First-principles data

Formula	Symmetry	Case	lab value	Theory	Remark	Result
Mn2MoN	R3m	-1% biaxial strain in the (11-20) plane	-	GGA-PBEsol	-	cell parameter along the c axis 20.34 Å; volumetric mass density 8.872 g cm⁻³; mean nearest-neighbour distance 2.114 Å; smallest first-neighbour distance of nitrogen 1.930 Å; longest center-to-vertex distance in the N coordination polyhedron 1.973 Å; strain perpendicular to the (112̄0) plane 0.920 %
hexagonal C40 TiSi₂	-	+1% biaxial strain in the (10-10) plane	TiSi2 (P6422): a = 4.69, c = 6.49 Å (film, Bragg-Brentano X-ray diffraction); unstrained TiSi2 (orthorhombic, Fddd): density = 4.15 g/cm³ (theoretical density)	r²SCAN	-	cell parameter along the c axis 6.628 Å; volumetric mass density 4.049 g cm⁻³; mean nearest-neighbour distance 2.585 Å; smallest first-neighbour distance of silicon 2.573 Å; longest center-to-vertex distance in the Si coordination polyhedron 2.784 Å; strain perpendicular to the (101̄0) plane -0.266 %
K₆AsBi	P6̄m2	-1% biaxial strain in the (10-10) plane	-	HSE	-	cell parameter along the c axis 10.54 Å; volumetric mass density 2.616 g cm⁻³; mean nearest-neighbour distance 3.423 Å; smallest first-neighbour distance of bismuth 3.461 Å; longest center-to-vertex distance in the Bi coordination polyhedron 3.991 Å; strain perpendicular to the (101̄0) plane 0.721 %
MoY₃O₆	R3̄	+1% biaxial strain in the (10-10) plane	-	r²SCAN	doubtful: a missing or small moment may come from starting with too little spin, or none	cell parameter along the c axis 9.510 Å; volumetric mass density 5.753 g cm⁻³; mean nearest-neighbour distance 2.132 Å; smallest first-neighbour distance of molybdenum 1.975 Å; longest center-to-vertex distance in the Mo coordination polyhedron 2.202 Å; strain perpendicular to the (101̄0) plane -1.405 %
scheelite-type ZnSrF₄	-	+1.5% biaxial strain in the (100) plane	unstrained ZnSrF4 (scheelite, I41/a): a = 5.44, c = 11.645 Å	r²SCAN	-	cell parameter along the c axis 11.80 Å; volumetric mass density 4.348 g cm⁻³; mean nearest-neighbour distance 2.020 Å; smallest first-neighbour distance of strontium 2.479 Å; longest center-to-vertex distance in the Sr coordination polyhedron 2.536 Å; strain perpendicular to the (100) plane -1.714 %
Sc5Co4Ga	P4/mmm	+0.8% uniaxial strain along [100]	-	GGA-PBEsol	-	cell parameter along the c axis 15.77 Å; volumetric mass density 5.747 g cm⁻³; mean nearest-neighbour distance 2.682 Å; smallest first-neighbour distance of scandium 2.644 Å; longest center-to-vertex distance in the Sc coordination polyhedron 3.133 Å; mean transverse strain ε_trans -0.261 %
RuMoTa₄C₂N₄	Cm	+1.5% biaxial strain in the (001) plane	-	r²SCAN	doubtful: the cells may differ in a second way, such as a distortion that only some of them made, so their differences needn't come from the stated change	cell parameter along the c axis 5.265 Å; volumetric mass density 11.90 g cm⁻³; mean nearest-neighbour distance 2.042 Å; smallest first-neighbour distance of ruthenium 2.042 Å; longest center-to-vertex distance in the Ru coordination polyhedron 2.503 Å; strain perpendicular to the (001) plane -2.104 %
AlTi₂C MAX phase	P6₃/mmc	+3% biaxial strain in the (10-10) plane	unstrained AlTi2C (211 MAX phase, P63/mmc): density = 4.1 g/cm³; unstrained AlTi2C (P63/mmc): a = 3.063, c = 13.645 Å (powder, X-ray diffraction)	r²SCAN	-	cell parameter along the c axis 14.13 Å; volumetric mass density 3.845 g cm⁻³; mean nearest-neighbour distance 2.313 Å; smallest first-neighbour distance of carbon 2.095 Å; longest center-to-vertex distance in the C coordination polyhedron 2.136 Å; strain perpendicular to the (101̄0) plane -1.047 %